1. IrNiSi2 (Pmn2_1), (100) surface plane, thickness t = 3.5 Å: LDA work function φ 4.64 eV
2. Ga4ScAlAs6 (Cm): PW91 (remark: doubtful: it includes the strain energy of another functional's geometry) Ga2AlAs3–Ga2ScAs3 mixing energy (Cm endmembers as reference) 4.604 meV atom⁻¹
3. Co6PdPtSi8 (R3): SevenNet-0 (machine-learned potential) K0 197 GPa
4. Ni3Sn (P6_3/mmc), (0001) surface plane, thickness t = 8.4 Å: PBEsol surface energy per unit area 1.67 J/m2
5. Al2CTe (R3m), (11-20) surface plane, thickness t = 9.1 Å: HSE06 E_vac − E_VBM 4.84 eV
6. Zr2Ag (I4/mmm): PW91 calculated electronic band gap 0.00 eV
7. Ta6In5 (P63/mmc): r2SCAN near-Fermi-level density of states (DOS, window half-width ≈ 0.4 eV) 0.453 states/eV per atom
8. Mg2ZnO3 (Immm): PBEsol0 calculated direct band gap 5.639 eV
9. rocksalt ZrN, (001) surface plane, thickness t = 6.8 Å: r2SCAN+rVV10 near-Fermi-level density of states (DOS, window half-width ≈ 0.2 eV) 0.329 states/eV per atom
10. Sn2CGe (Pmn2_1): r2SCAN near-Fermi-level density of states (DOS, window half-width ≈ 0.4 eV) 0.072 states/eV per atom
11. CdHgTe2 (P3m1): PBEsol volume per atom 34.4 Å3/atom
12. Pb2SSe (R-3m), neutral Se antisite on the Pb site (Se_Pb), 28 atoms per supercell: PBE calculated largest energy gap near the Fermi level 0.467 eV, calculated energy of the lowest unoccupied state relative to the highest occupied state 0.467 eV; vs expt.: undoped PbS0.5Se0.5 (alloy, Fm-3m): band gap = 0.33 eV (300 K)
13. MnP-type PtGe (Pnma), (001) surface, 9.1 Å film: PBE near-Fermi-level density of states (DOS, window half-width ≈ 0.2 eV) 0.473 states/eV per atom
14. In3PAsSb (P3m1): PET-MAD-S 1.6+D3(BJ) (machine-learned potential) Hill shear modulus 23.93 GPa, modulus of elasticity (Hill average) 62.72 GPa, elastic stiffness constant C11 90.07 GPa, elastic stiffness constant C12 38.96 GPa, elastic stiffness constant C13 33.65 GPa, elastic stiffness constant C33 103.4 GPa
15. α-TiNBr (Pmmn), S dopant on a Br site (S_Br), doped with 12.5% sulfur: SCAN (remark: doubtful: the moment doesn't fit the electron count, so bands are partly filled on this k-mesh) net spin magnetization integrated over the cell 0.755 μ_B, maximum local spin moment 0.381 μ_B
16. In2Te2S (Cm): PBE ΔHf -0.36 eV/atom
17. CsK3 (P4/mmm), (110) surface plane, thickness t = 7.6 Å: PBEsol work function φ 2.20 eV
18. NaLiAl2O4 (C2/m), (010) surface plane, thickness t = 7.1 Å: HSE06@PBE calculated direct band gap 4.768 eV
19. A15 Nb3Ge, neutral Nb vacancy (V_Nb), niobium-rich, 32 atoms/cell: PBEsol formation energy E_f 1.97 eV
20. Tl2Ga2STe3 (Cmcm): PBE volume per atom 30.8 Å3/atom
21. PbSn4Se5 (I4/mmm): PBE (remark: doubtful: it includes the strain energy of another functional's geometry) ΔHf -0.44 eV/atom
22. PtSn4 (Ccce): rev-vdW-DF2 (remark: doubtful) near-Fermi-level density of states (DOS, window half-width ≈ 0.2 eV) 0.314 states/eV per atom
23. BaSrO2 (R-3m), (11-20) surface plane, thickness t = 9.6 Å: PBEsol electron affinity χ 1.33 eV
24. GaAl2Sb3 (Imm2): HSE06@PBE calculated direct band gap 1.602 eV
25. KCaCO3F (P-6m2), (11-20) surface plane, thickness t = 5.2 Å: HSE06@PBE electron affinity χ 1.46 eV
26. Hf4C3N (R-3m): PBE near-Fermi-level density of states (DOS, window half-width ≈ 0.4 eV) 0.152 states/eV per atom
27. OsPAs (Pmn2_1): PBE a-axis length 2.996 Å, b 5.310 Å, length of lattice vector c 6.089 Å
28. Nb4VSe8 (P6_3/mmc): PBEsol a-axis length 6.862 Å, length of lattice vector c 12.57 Å; vs expt.: c = 12.66 Å (Co1/4NbSe2 type, powder)
29. AlNbN2 (R-3m), (11-20) surface plane, thickness t = 8.7 Å: r2SCAN mean NN distance 1.992 Å, slab thickness between the outermost nuclei 7.271 Å, closest atom–atom distance 1.881 Å
30. R-Nb2O5 (C2/m), (100) surface, 12.9 Å film: HSE06@PBE E_vac − E_VBM 7.06 eV; vs expt.: Nb2O5 (phase not stated): ionisation energy = 7.79 eV
31. NbTa (Cmmm), (100) surface plane, thickness t = 4.9 Å: PBEsol mean NN distance 2.723 Å, slab thickness between the outermost nuclei 2.900 Å, closest atom–atom distance 2.717 Å
32. Pt2GeSi (Pmma): rev-vdW-DF2 near-Fermi-level density of states (DOS, window half-width ≈ 0.2 eV) 0.185 states/eV per atom